First-principles data

Crystal  Symmetry  Case  Theory  Remark  Result  expt.
NbCuKN$_2$  No. 115  +0.8% biaxial strain in the (100) plane  DFT-PBEsol  -  atomic volume 16.9 Å3/atom  -
w-BN  P63mc  +1% uniaxial strain along [0001]  PBE+D3(BJ)  without LO-TO splitting  highest Γ-point phonon frequency 1114 cm⁻¹  unstrained BN (hexagonal, AA' stacking, P63/mmc): highest zone-centre phonon = 1366 cm⁻¹ (Raman spectroscopy)
ordered Cs$_{0.75}$Rb$_{0.25}$  No. 225  -2% biaxial strain in the (111) plane  DFT-PBE  -  atomic volume 105.4 Å3/atom  -
ordered Sn$_{0.25}$Ge$_{0.25}$Si$_{0.5}$O$_2$  No. 5  -1.5% biaxial strain in the (001) plane  DFT-r2SCAN  -  strain-induced change in total energy 0.847 meV/atom; mean biaxial stress (tension positive) -0.606 GPa  -
ordered W$_{0.75}$Mo$_{0.25}$O$_3$  No. 99  at 16 GPa  DFT-PBE  doubtful  directional harmonic mean hole mass ⟨1/m$_h$*⟩⁻¹ 1.595 m0  -
AlGaInP$_3$  No. 156  -  GFN1-xTB (tight binding)  -  atomic volume 23.2 Å3/atom  -
θ-Al2O3  C2/m  +2% biaxial strain in the (001) plane  GLLB-SC  -  calculated E$_g$ (direct) 7.858 eV  unstrained Al2O3 (sapphire, R-3c): band gap = 9.0 eV
ReFeCa$_2$O$_6$  No. 14  -  PBE+U  -  magnetization M 0.30 μB/atom  saturation moment per atom = 0.22 μB (double perovskite, 4.2 K, at 5 T)
R8 silicon  No. 148  -  SCC-DFTB (tight binding)  -  min. optical phonon freq. at Γ (imag. as negative) 133.6 cm⁻¹  -
VReS3Se  #156  -  PBE+D3(BJ)  -  atomic volume 16.6 Å3/atom  -
PtCu5  C2/m  +1% uniaxial strain along [001], other dimensions held  TPSS  -  near-Fermi-level density of states (DOS, window half-width ≈ 0.2 eV) 0.320 states/eV per atom  -
RuPbO$_3$  No. 221  -  DFT (LDA)  -  near-Fermi-level density of states (DOS, window half-width ≈ 0.2 eV) 0.785 states/eV per atom; spin polarisation in the vicinity of the Fermi level 3.48 %; max. atomic spin moment m$_s$ 0.634 μ_B  -
SrPbTi2O6  P4/mmm  -  DFT-PBEsol  -  D$_{calc}$ 6.782 g cm⁻³; average nearest-neighbor distance 2.109 Å; lattice parameter a 3.904 Å; c 7.815 Å; Pb-site bond length averaged over the 12 nearest neighbours 2.781 Å  -
osmium  No. 194  at 2.5 GPa  DFT (LDA)  -  near-Fermi-level density of states (DOS, window half-width ≈ 0.2 eV) 0.572 states/eV per atom; mean magnitude of the group velocity on the Fermi surface 8.259 10⁵ m/s  -
HfZrNb2O8  Pmm2  -1% biaxial strain in the (001) plane  PW91  -  strain-induced change in total energy 3.610 meV/atom; mean biaxial stress (tension positive) -5.413 GPa  -
WTiSi2  Pmc21  -0.75% uniaxial strain along [010]  DFT-r2SCAN  -  near-Fermi-level density of states (DOS, window half-width ≈ 0.2 eV) 0.659 states/eV per atom; strain-induced change in total energy 1.012 meV/atom; applied uniaxial stress (σ > 0 for tension) -2.833 GPa  -
MoTa$_2$C$_3$  No. 12  +1.5% uniaxial strain along [001], other dimensions held  DFT-r2SCAN  -  near-Fermi-level density of states (DOS, window half-width ≈ 0.4 eV) 0.391 states/eV per atom; strain-induced change in total energy 4.283 meV/atom; applied uniaxial stress (σ > 0 for tension) 8.478 GPa  -
double perovskite NbLuBa$_2$O$_6$  -  -  MACE-MPA-0 (machine-learned potential)  -  atomic volume 15.1 Å3/atom  -
wurtzite InN  P63mc  -2.25% biaxial strain in the (0001) plane, other dimensions held  DFT-PBEsol  -  strain-induced change in total energy 17.34 meV/atom; mean biaxial stress (tension positive) -7.989 GPa  -
B2 TiCo  -  -  DFT-PBEsol  -  mean magnitude of the group velocity on the Fermi surface 3.264 10⁵ m/s; elastic constant C$_{12}$ 148.2 GPa; elastic constant C$_{44}$ 68.99 GPa; max. atomic spin moment m$_s$ 0.807 μ_B  C12 = 129 GPa (rectangular parallelepiped resonance), C44 = 68 GPa (rectangular parallelepiped resonance)
Ru$_2$LaKO$_6$  No. 123  -3% biaxial strain in the (100) plane, other dimensions held  DFT-PBEsol  doubtful  max. atomic spin moment m$_s$ 0.000 μ_B  -
ordered Mg$_{0.5}$Cd$_{0.5}$C$_6$  No. 191  at 20 GPa  DFT-PBEsol  -  atomic volume 9.1 Å3/atom  -
HAlO2  -  sheet  DFT-PBEsol  -  electron affinity 1.40 eV  -
SrRuO3  I4/mcm  -0.8% biaxial strain in the (001) plane  MACE-MPA-0 (machine-learned potential)  -  atomic volume 12.5 Å3/atom  unstrained SrRuO3 (Pnma): volume = 12.08 Å³/atom (diffraction)
IrMo$_3$O$_8$  No. 148  -  DFT-r2SCAN  -  calculated E$_g$ 0.00 eV  -
In$_2$TlP$_3$  No. 156  +1.5% uniaxial strain along [1-100]  PBE+D3(BJ)  -  strain-induced change in total energy 1.354 meV/atom; applied uniaxial stress (σ > 0 for tension) 1.129 GPa  -
TiNbRu2  P4/mmm  -  MACE-MPA-0 (machine-learned potential)  without LO-TO splitting  highest Γ-point phonon frequency 234 cm⁻¹  -
Sc5AlN6  C2/m  +1% biaxial strain in the (001) plane  PET-OMat-S (machine-learned potential)  -  strain-induced change in total energy 3.123 meV/atom; mean biaxial stress (tension positive) 4.459 GPa  -
WVTi$_3$C$_5$  No. 160  +4.5% shear strain between [0001] and [1-100]  DFT-PBEsol  -  near-Fermi-level density of states (DOS, window half-width ≈ 0.2 eV) 0.401 states/eV per atom  -
titanium dioxide  No. 137  at 8 GPa  BLYP  without LO-TO splitting  highest Γ-point phonon frequency 668 cm⁻¹  TiO2 (P42/mnm) at ambient pressure: highest zone-centre phonon = 828 cm⁻¹ (300 K, polarised Raman)
ordered Sc$_{0.25}$Ga$_{0.5}$Al$_{0.25}$N  No. 6  +2% uniaxial strain along [010], other dimensions held  revPBE  doubtful  directional harmonic mean hole mass ⟨1/m$_h$*⟩⁻¹ 4.828 m0  -
PtPd$_3$Se$_4$S$_4$  No. 2  -1.5% biaxial strain in the (001) plane  DFT-PBEsol  -  lattice parameter a 5.475 Å; lattice parameter b 5.599 Å; c 8.054 Å; D$_{calc}$ 6.449 g cm⁻³; average nearest-neighbor distance 2.286 Å; shortest bond length from S to its first coordination sphere 2.113 Å  -